Calculated properties

| formula | space group | system | measured | method | remark | electron band mass [m_0] |
|---|---|---|---|---|---|---|
| stishovite (SiO2) | P42/mnm | under uniaxial strain of -3.6% in the [110] direction, other dimensions fixed | SiO2 (amorphous): electron mass 0.5 m_e (film, tunnelling effective mass, thermally grown thin oxide, Fowler-Nordheim tunnelling) | AM05 | - | 0.54 |
| NaCl-type BaTe | - | +1% biaxial strain parallel to (110) | - | GGA-PBEsol | doubtful | 0.35 |
| zincite (ZnO) | - | under biaxial strain of +2.25% in the (0001) plane, other dimensions fixed | unstrained ZnO (P63mc): electron mass 0.24 mₑ | GGA-PBE | - | 0.12 |
| Na3As-type Li3P | - | - | - | GGA-PBEsol | - | 0.29 |
| Na8SO3 | Pm-3m | - | - | GGA-PBE | - | 0.31 |
| ScInGaN3 | P3m1 | - | - | GGA-PBE | - | 0.38 |
| wurtzite MgO | P63mc | - | - | LDA | - | 0.35 |
| ordered In0.5Al0.5P | P3m1 | +1.6% biaxial strain parallel to (0001) | - | PBE+SOC | - | 0.20 |
| cubic K2SiF6 | Fm-3m | - | - | r²SCAN | - | 0.56 |
| MgZn2O3 | I4/mmm | - | - | GGA-PBEsol | - | 0.23 |
| rhombohedral BaTiO3 | R3m | - | BaTiO3 (phase not stated): electron mass 10 m_e (smallest effective mass, slightly oxygen-deficient) | LDA | - | 0.77 |
| calcite-type ZnCO3 | - | - | - | GGA-PBEsol | - | 0.67 |
| rock-salt SrSe | Fm-3m | under uniaxial strain of +1.5% in the [001] direction, other dimensions fixed | - | WC | doubtful | 0.38 |
| rhombohedral Al4C3 | - | P = 10 GPa | - | r²SCAN | - | 0.34 |
| CaCAs2 | R-3m | - | - | r²SCAN | - | 0.95 |
| NaInO2 | R-3m | +0.5% strain applied along the [0001] axis | - | mBJ | - | 0.43 |
| MgAl2O4 spinel | Fd-3m | - | - | GLLB-SC | - | 0.43 |
| zinc-blende InP | F-43m | +1.5% biaxial strain in the (001) plane, other dimensions held | unstrained InP (F-43m): electron mass 0.079 m_e (band edge) | vdW-DF-C09 | doubtful: the gap is so narrow that the bands may be inverted | 0.03 |
| half-Heusler LiZnAs | F-43m | - | - | LDA | - | 0.06 |
| zircon-type LuVO4 | I41/amd | - | - | r²SCAN | - | 1.17 |
| hexagonal ZnS | - | under biaxial strain of -3% in the (0001) plane, other dimensions fixed | unstrained ZnS (P63mc): electron mass 0.28 m_e (experimental value quoted from Madelung's 1992 compilation) | GGA-PBE | - | 0.19 |
| ScYGaN3 | P3m1 | - | - | GGA-PBEsol | - | 0.35 |
| CdBeSSe | R3m | - | - | MS2 | - | 0.21 |
| Mg3CdTe4 | P-43m | - | - | PBE+D3 | - | 0.16 |
| zinc-blende AlP | F-43m | under biaxial strain of +3% in the (001) plane, other dimensions fixed | - | GGA-PBEsol | doubtful: the result may have an error that comes from the set-up or the analysis | 0.35 |
| CaCN2 | R-3m | -0.8% biaxial strain parallel to (0001) | - | GGA-PBEsol | - | 0.60 |
| CaZn2As2 | P-3m1 | P = 6 GPa | - | WC | - | 0.29 |
| CuAu-ordered Ga0.5Al0.5N | - | - | - | GGA-PBEsol | - | 0.25 |
| anatase TiO2 | I41/amd | -1% biaxial strain parallel to (001) | unstrained TiO2 (anatase, I41/amd): electron mass 1 m_e (single crystal) | r²SCAN | - | 0.63 |
| defect chalcopyrite CdGa2S4 | - | P = 6 GPa | CdGa2S4 (I-4) at ambient pressure: electron mass 0.21 m_e (single crystal, along c, 10 K, analysis of measured exciton spectra) | LDA | - | 0.22 |
| ScAl2N3 | P3m1 | on the lattice of GaAl2N3 | - | GGA-PBE | - | 0.99 |
| cubic antiperovskite Ca3NSb | - | under uniaxial strain of +1.6% in the [001] direction, other dimensions fixed | - | TASK | - | 0.27 |